Pd2Al in No. 62 by r2SCAN0 → heat of formation -1.01 eV per atom
A15 Ti3Ir by vdW-DF3-opt2 → μ_spin(Ti) 0.00 μB
tolbachite (copper dichloride) by HSE06+D3 → heat of formation -0.73 eV per atom [lab value: formation enthalpy = -220.1 kJ/mol (298 K)]
γ-trigermanium tetranitride in No. 227 by BEEF-vdW → length of lattice vector a 8.326 Å [lab value: a = 8.213 Å (powder, X-ray diffraction)]